Computed values

ClFe8S7 (space group #99) / a Pourbaix diagram (r²SCAN, with tabulated energies of ions and oxides) / highest atomic fraction in aqueous or gaseous species (excluding O and H atoms) at pH 0 over the potential range −0.2 to 0.2 V 100 % / V(O-containing solid products)/V(parent) at maximum ΔG_pbx over −0.2 to 0.2 V, pH 0 0.00 / worst-case Pourbaix instability (pH = 0, E = −0.2 to 0.2 V) 0.54 eV per atom